Simulation summary

strontia (P6_3/mmc) was studied in r2SCAN, where its single-crystal elastic constant C33 equals 237.9 GPa, its single-crystal elastic constant C44 equals 38.59 GPa, its Voigt-Reuss-Hill Poisson ratio ν_VRH equals 0.270, its longitudinal sound speed in the polycrystalline material equals 5.551 km/s, its transverse sound velocity vt of the polycrystalline aggregate equals 3.117 km/s and its ΘD (elastic) equals 401.5 K. Measurements on SrO (Fm-3m) find a Poisson's ratio of 0.235 (isotropic average of measured elastic constants) and a longitudinal speed of sound of 5.761 km/s (240 K, Hill average of single-crystal elastic constants). Measurements on SrO (phase not stated) find a transverse speed of sound of 3.584 km/s (80 K, Hill average of single-crystal elastic constants). Measurements on SrO (rock salt, Fm-3m) find a Debye temperature of 446 K (calorimetric, from very high temperature heat capacity).